Compound; Space group; System; Theory; Result; lab value
YSc2AlN4; Cmme, orthorhombic; -; PBE; "reciprocal of the direction-averaged inverse hole effective mass 0.365 m_e; ΔE relative to the I4/mmm configuration 29.08 meV per atom"; -
ferric phosphate-II; -; ferromagnetic configuration; r2SCAN; volume 11 Å³/atom; FePO4 (P3121): volume 13.66 Å³/atom (293 K, diffraction)
ZrS2; -; sheet, +1.5% biaxial strain in its plane; GFN1-xTB (tight binding); calculated minimum direct band gap 1.137 eV; -
cadmium sulphide; F-43m, cubic; constrained to the CdSe lattice; PBE0; calculated minimum direct band gap 2.280 eV; unstrained CdS (sphalerite, F-43m): band gap 2.4 eV
Ca2SnVO6; P4/mmm, tetragonal; -; PBEsol; spin polarisation near the Fermi level 87.13 %; -
fluorite-type AuGa2; -; -; PBEsol; "crystal density 9.930 g/cm3; average nearest-neighbor distance 2.634 angstrom; a-axis lattice constant 6.082 angstrom; mean distance between the gallium site and the 4 closest atoms 2.634 angstrom"; a = 6.095 Å (cubic)
VSeTe; -; 2D slab; LDA; "mean density of states in a window of roughly ±0.2 eV centred on E_F 0.911 states/eV per atom; spin polarisation near the Fermi level -0.37 %; maximum local spin moment 0.455 Bohr magnetons"; -
antifluorite Li2Te; Fm-3m; -; RPBE; volume 24 Å³/atom; volume 22.93 Å³/atom (diffraction)